{"compound": "ScInSi2O7", "space_group": "No. 5", "system": "under biaxial strain of -2% in the (010) plane", "method": "DFT (PBEsol)", "mean atomic volume [Å³ per atom]": 12}
{"compound": "MnFePt2", "space_group": "No. 47", "method": "PET-OMat-S (machine-learned potential)", "mean atomic volume [Å³ per atom]": 13}
{"compound": "cobalt aluminide", "space_group": "No. 198", "system": "[001] axis strained uniaxially by +0.5%", "method": "DFT (PBEsol)", "mean atomic volume [Å³ per atom]": 12}
{"compound": "ordered GaP0.625As0.375", "space_group": "No. 6", "system": "under biaxial strain of +1.5% in the (100) plane", "method": "revPBE", "mean atomic volume [Å³ per atom]": 23}
{"compound": "Fe3Sn", "space_group": "No. 194", "method": "MACE-MPA-0 (machine-learned potential)", "mean atomic volume [Å³ per atom]": 14, "measured": "volume 13.98 Å³/atom (diffraction)"}
{"compound": "ordered MoS0.5Se1.5", "space_group": "No. 44", "system": "under biaxial strain of -1% in the (010) plane", "method": "DFT (LDA)", "mean atomic volume [Å³ per atom]": 19}
{"compound": "rock-salt LaS", "space_group": "Fm-3m", "method": "r2SCAN+D3(BJ)", "mean atomic volume [Å³ per atom]": 25, "measured": "volume 25.08 Å³/atom (diffraction)"}
{"compound": "CdZnSSe", "space_group": "P3m1", "method": "DFT (PBE)", "mean atomic volume [Å³ per atom]": 25}
{"compound": "ordered Ge1.5Si1.5N4", "space_group": "No. 6", "system": "under biaxial strain of -2.4% in the (100) plane", "method": "DFT (PBE)", "mean atomic volume [Å³ per atom]": 11}
{"compound": "Pb2SiC", "space_group": "P-6m2", "method": "rev-vdW-DF2", "remark": "doubtful: it relaxed to a cell whose proportions differ from the given one's by over 8%", "mean atomic volume [Å³ per atom]": 27}
{"compound": "BaSrZr2O6", "space_group": "No. 38", "method": "PET-OMat-S (machine-learned potential)", "mean atomic volume [Å³ per atom]": 15}
{"compound": "anhydrite (calcium sulfate)", "space_group": "No. 63", "system": "under biaxial strain of +1% in the (100) plane", "method": "DFT (PBEsol)", "mean atomic volume [Å³ per atom]": 13, "measured": "unstrained CaSO4 (Cmcm): volume 12.73 Å³/atom (diffraction)"}
{"compound": "L12 AuCu3", "space_group": "No. 221", "method": "PBE+D3", "mean atomic volume [Å³ per atom]": 13, "measured": "volume 13.08 Å³/atom (diffraction)"}
{"compound": "Tc2Al", "space_group": "No. 139", "method": "DFT (PBEsol)", "mean atomic volume [Å³ per atom]": 14}
{"compound": "PbTiO3", "space_group": "I4/mcm", "system": "at 16 GPa", "method": "DFT (PBE)", "mean atomic volume [Å³ per atom]": 12, "measured": "PbTiO3 (P4mm) at ambient pressure: volume 12.62 Å³/atom (298 K, diffraction)"}
{"compound": "Al3PAsSb", "space_group": "No. 8", "method": "DFT (PBE)", "mean atomic volume [Å³ per atom]": 25}
{"compound": "FePtMn2", "space_group": "No. 216", "method": "MACE-MPA-0 (machine-learned potential)", "mean atomic volume [Å³ per atom]": 14}
{"compound": "Pb2TiHfO6", "space_group": "No. 123", "system": "at 2 gigapascals", "method": "DFT (r2SCAN)", "mean atomic volume [Å³ per atom]": 13}
{"compound": "hexagonal diamond Si", "space_group": "P63/mmc", "method": "DFT (PBE)", "mean atomic volume [Å³ per atom]": 20, "measured": "Si (Fd-3m): volume 20.02 Å³/atom (diffraction)"}
{"compound": "gray selenium (Se)", "system": "under biaxial strain of -3.6% in the (10-10) plane", "method": "PET-OMat-S+D3(BJ) (machine-learned potential)", "mean atomic volume [Å³ per atom]": 25, "measured": "unstrained Se (P3121): volume 27.26 Å³/atom (diffraction)"}
{"compound": "PbCdS2", "space_group": "No. 166", "method": "PET-MAD-S 1.6 (machine-learned potential)", "mean atomic volume [Å³ per atom]": 23}
{"compound": "PbTi2SnO6", "space_group": "No. 99", "system": "under biaxial strain of -0.75% in the (110) plane", "method": "PET-OMAD-S (machine-learned potential)", "mean atomic volume [Å³ per atom]": 13}
{"compound": "VMoN2", "space_group": "No. 164", "system": "[0001] axis strained uniaxially by +2%", "method": "DFT (r2SCAN)", "mean atomic volume [Å³ per atom]": 9}
{"compound": "GeSiO3", "space_group": "No. 38", "method": "DFT (r2SCAN)", "mean atomic volume [Å³ per atom]": 12}
{"compound": "Ge3Si", "space_group": "R3m", "system": "-1% biaxial strain in the (10-10) plane", "method": "GFN1-xTB (tight binding)", "mean atomic volume [Å³ per atom]": 23}
{"compound": "zinc blende boron phosphide", "system": "[111] axis strained uniaxially by -1.5%", "method": "DFT (LDA)", "mean atomic volume [Å³ per atom]": 11, "measured": "unstrained BP (F-43m): volume 11.68 Å³/atom (diffraction)"}
{"compound": "MgCu2O3", "space_group": "No. 156", "method": "DFT (PBE)", "mean atomic volume [Å³ per atom]": 12, "measured": "MgCu2O3 (Pmmn): volume 9.94 Å³/atom (diffraction)"}
{"compound": "Fe3PtNi", "space_group": "P4mm", "system": "+0.8% uniaxial strain along [001]", "method": "PET-OMat-S (machine-learned potential)", "mean atomic volume [Å³ per atom]": 13}
{"compound": "Li", "space_group": "Fm-3m", "method": "DFT (PBE)", "mean atomic volume [Å³ per atom]": 20, "measured": "volume 21.35 Å³/atom (diffraction)"}
{"compound": "C", "space_group": "R-3m", "system": "-0.5% uniaxial strain along [1-100]", "method": "vdW-DF2", "mean atomic volume [Å³ per atom]": 9, "measured": "unstrained C (Fd-3m): volume 5.67 Å³/atom (323 K, diffraction)"}
{"compound": "zinc-blende InP", "space_group": "F-43m", "system": "-1.5% biaxial strain in the (001) plane", "method": "GFN1-xTB (tight binding)", "mean atomic volume [Å³ per atom]": 26, "measured": "unstrained InP (F-43m): volume 25.27 Å³/atom (diffraction)"}
{"compound": "M'-yttrium tantalate", "space_group": "No. 13", "system": "under biaxial strain of +1% in the (100) plane", "method": "PET-MAD-S 1.6 (machine-learned potential)", "mean atomic volume [Å³ per atom]": 12, "measured": "unstrained YTaO4 (P2/c): volume 12.22 Å³/atom (diffraction)"}